Computed values

At the WC level, Nb_Zr (4-fold site) in Ge3 N8 Zr3 (No. 166) (16.7% Nb) shows a calculated maximum gap around the Fermi energy of 1.179 eV and a calculated energy separation between the highest filled and lowest empty states of 0.000 eV. According to SevenNet-0 (machine-learned potential), Ge1 O4 Zr1 (No. 125) has a cell volume per atom of 10.7 Å³/atom. In experiments on Ge1 O4 Zr1 (I41/a), the volume is 10.41 Å³/atom (diffraction). According to DFT-PBE, Ge1 Si1 Ta1 Ti1 (No. 59) has a calculated band gap of 0.00 eV. At the r2SCAN0 level, S_Se⁰ in Cd4 S1 Se1 Te2 (No. 160) (32-atom cell) shows a calculated maximum gap around the Fermi energy of 1.760 eV and a calculated energy separation between the highest filled and lowest empty states of 1.760 eV. According to DFT-PBE, B19 MoIr (Pmma) has an electronic DOS in a window of about ±0.2 eV centered on the Fermi energy of 0.691 states/eV per atom and a ⟨vF⟩ of 5.365 10⁵ m/s. According to DFT-r2SCAN, a (112̄0)-oriented C1 Ge7 surface (No. 156) (7.6 Å film) has a calculated minimum direct band gap of 0.492 eV. At the DFT-PBEsol level, Hf2 O8 Ti1 Zr1 (No. 111) (remark: doubtful: it includes the strain energy of another functional's geometry) shows a mixing energy relative to Zr₃TiO₈ and Hf₃TiO₈ in the P4̄3m structure of 0.182 meV/atom. At the r2SCAN+rVV10 level, Fe3 Ni5 Pt4 (No. 47) (remark: doubtful: it includes the strain energy of another functional's geometry) shows a ΔEf of -0.25 eV/atom. According to PET-OMAD-S (machine-learned potential), Cu_Pb (site 2 of 2) in Pb2 S3 Sn1 (No. 11) (1 in 8) has a substitution energy E_sub of 1.04 eV. At the PBE+D3 level, the (0001) surface of potassium phosphide (K₃P) (No. 194) (15.2 Å film) shows a calculated minimum direct band gap of 0.338 eV. At the PBE+D3(BJ) level, Sn_Ga in Ga1 In3 S1 Se3 (No. 156) (under -1.6% of biaxial strain in the (0001) plane (on the ordered crystal's own axes), 1 in 4) (remark: doubtful: the moment doesn't fit the electron count, so bands are partly filled on this k-mesh) shows a calculated maximum gap around the Fermi energy of 0.457 eV and a calculated energy separation between the highest filled and lowest empty states of 0.000 eV. At the PET-OMat-S (machine-learned potential) level, V_Te⁰ (next to 1 Cd, 2 Mg and 1 Zn) in Cd2 Mg2 Te5 Zn1 (No. 8) (30-atom cell, from the pure elements) shows an E_form of 2.85 eV.